DFT results

r²SCAN+U+rVV10 predicts that Mn2MoO4 [C2/c] has a formation energy of -2.02 eV per atom. PBE0 gives Rb2HfF6 [R-3] a calculated least direct gap of 9.17 eV, a density of 2.88 g/cm³ and an energy above competing phases of 11 meV/atom. r²SCAN predicts that Pa2Ir2In [P4/mbm] has a formation energy of -0.88 eV per atom. PBE predicts that ZrTiGe [I4/mmm] has a density of 6.43 g/cm³, an energy above competing phases of -56 meV/atom, a cohesive energy of 5.81 eV/atom and a states at Fermi level of 0.94 per eV per atom. r²SCAN+rVV10 predicts that CdFeTe2 [Pmc21] has a formation energy of -0.19 eV per atom. r²SCANh gives ThNH [Pnma] a volume of 14.9 Å³ per atom. r²SCANh predicts that chalcopyrite CuFeS2 has a net magnetic moment of 0.00 μB per atom. HSE06 predicts that BiOF [Pnma] has a calculated least direct gap of 4.63 eV. When BiOF (P4/nmm) is measured, the band gap is 3.93 eV (powder, diffuse reflectance).